{"formula": "Pt3Pd", "sg": "Pm-3m", "case": "on the lattice of Pt3Ag", "xc": "HSE06 hybrid DFT", "remark": "without LO-TO splitting", "highest phonon wavenumber at q = 0 (without LO–TO splitting) [cm^-1]": 192}
{"formula": "SiSeH2", "sg": "#8", "case": "keeping the SiSH2 lattice", "xc": "rVV10", "remark": "without LO-TO splitting", "highest phonon wavenumber at q = 0 (without LO–TO splitting) [cm^-1]": 4249}
{"formula": "Zr4GeSi", "sg": "#97", "xc": "HISS", "remark": "without LO-TO splitting", "highest phonon wavenumber at q = 0 (without LO–TO splitting) [cm^-1]": 332}
{"formula": "Ag2InGaSe2Te2", "sg": "C2", "case": "+3% biaxial strain in the (001) plane, other dimensions held", "xc": "HSE06 hybrid DFT", "remark": "without LO-TO splitting", "highest phonon wavenumber at q = 0 (without LO–TO splitting) [cm^-1]": 209}
{"formula": "D022 VPd3", "sg": "I4/mmm", "case": "+2% biaxial strain in the (001) plane", "xc": "MEAM (force field)", "remark": "without LO-TO splitting", "highest phonon wavenumber at q = 0 (without LO–TO splitting) [cm^-1]": 289}
{"formula": "Y3Lu5O4", "sg": "#5", "xc": "r2SCAN meta-GGA", "remark": "without LO-TO splitting", "highest phonon wavenumber at q = 0 (without LO–TO splitting) [cm^-1]": 398}
{"formula": "BaCaBeSb2", "sg": "#36", "case": "+1.6% biaxial strain parallel to (100)", "xc": "PET-OMat-S (machine-learned potential)", "remark": "without LO-TO splitting", "highest phonon wavenumber at q = 0 (without LO–TO splitting) [cm^-1]": 333}
{"formula": "Zn2TiO4", "sg": "#164", "xc": "MACE-MPA-0 (machine-learned potential)", "remark": "without LO-TO splitting", "highest phonon wavenumber at q = 0 (without LO–TO splitting) [cm^-1]": 724, "experimental value": "Zn2TiO4 (alloy, Fd-3m): highest zone-centre phonon = 721 cm⁻¹ (295 K, polarized Raman)"}
{"formula": "rhombohedral Bi2Te3", "case": "uniaxial strain ∥ [1-100]: -3.6%", "xc": "r2SCAN+D3(BJ)", "remark": "without LO-TO splitting", "highest phonon wavenumber at q = 0 (without LO–TO splitting) [cm^-1]": 150, "experimental value": "unstrained Bi2Te3 (rhombohedral, R-3m): highest zone-centre phonon = 133 cm⁻¹ (300 K, Raman)"}
{"formula": "CaClI", "sg": "#12", "case": "at a pressure of 2 GPa", "xc": "HSE06+D3", "remark": "without LO-TO splitting", "highest phonon wavenumber at q = 0 (without LO–TO splitting) [cm^-1]": 254}
{"formula": "Ag4SnSb", "sg": "#123", "xc": "HSE06 hybrid DFT", "remark": "without LO-TO splitting", "highest phonon wavenumber at q = 0 (without LO–TO splitting) [cm^-1]": 145}
{"formula": "Lu2Sc3In2N7", "sg": "#160", "xc": "r2SCAN meta-GGA", "remark": "without LO-TO splitting", "highest phonon wavenumber at q = 0 (without LO–TO splitting) [cm^-1]": 635}
{"formula": "Li2MgZnN2", "sg": "R3m", "case": "+4.5% shear strain between [11-20] and [1-100]", "xc": "r2SCAN+D4", "remark": "without LO-TO splitting", "highest phonon wavenumber at q = 0 (without LO–TO splitting) [cm^-1]": 576}
{"formula": "KNa2Au3P2", "sg": "R-3m", "case": "+1.5% shear strain between [1-100] and [0001]", "xc": "PET-MAD-S 1.6 (machine-learned potential)", "remark": "without LO-TO splitting", "highest phonon wavenumber at q = 0 (without LO–TO splitting) [cm^-1]": 342}
{"formula": "Ge2In2Te5", "sg": "#164", "xc": "r2SCAN+rVV10", "remark": "without LO-TO splitting", "highest phonon wavenumber at q = 0 (without LO–TO splitting) [cm^-1]": 192}
{"formula": "V2GaC", "sg": "#160", "xc": "r2SCAN meta-GGA", "remark": "without LO-TO splitting", "highest phonon wavenumber at q = 0 (without LO–TO splitting) [cm^-1]": 696}